1. orthorhombic CoNa2Cl4 (Pnma): r²SCAN+rVV10 density 2.42 g/cm³, energy above competing phases 20 meV/atom, cohesive energy 3.45 eV/atom
2. monoclinic ordered Rb0.75K1.25Be2O3 (Pm): r²SCAN+rVV10 computed band gap 3.84 eV
3. perovskite MnYO3: GGA-PBE volume 11.5 Å³/atom [measured: MnYO3 (P63cm): volume 12.41 Å³/atom (293 K, diffraction)]
4. orthorhombic V2LiS4 (Pnnm): r²SCAN density 3.38 g/cm³, energy above competing phases 16 meV/atom, cohesive energy 4.47 eV/atom, states at Fermi level 0.33 per eV per atom
5. KNaF2 (Fd-3m): r²SCAN+rVV10 formation energy -2.94 eV/atom
6. trigonal Al2Ga3As3Te3 (P31m): r²SCAN formation energy -0.44 eV/atom
7. tetragonal HgF2 (I4_1/amd): HSE06 computed band gap 2.82 eV
8. Na1.5Li1.5AlF6 garnet: r²SCAN+rVV10 volume 10.7 Å³/atom [measured: volume 11.13 Å³/atom (diffraction)]
9. RbBi2BrF6 (P-3m1): r²SCAN electronic permittivity by r2SCAN 3.38
10. LiAgIn2Se4 (I-4): r²SCAN computed band gap 1.28 eV
11. tetragonal ordered In0.5Al0.5N (I-42d): HSE06 computed least direct gap 2.57 eV [measured: In0.5Al0.5N (alloy, wurtzite, P63mc): optical gap 2.56 eV (film, sputtered on sapphire, degenerate n-type 10^20-10^21 cm-3, Burstein-Moss shifted)]
12. trigonal Be3LaAs3 (P-31m): HSE06 computed band gap 0.80 eV
13. stranskiite (CuZn2As2O8): GGA-PBE largest atomic moment 0.61 μB, magnetisation 0.00 T, lead of parallel spins over the best other order -3 meV per magnetic atom
14. rhombohedral Al9Cu6Mn2Ce2 (R-3m): r²SCAN volume 15.7 Å³/atom
15. CoNiB (Fmmm): r²SCAN volume 8.6 Å³/atom
16. SrOsPtB2 (Fdd2): GGA-PBE formation energy -0.46 eV/atom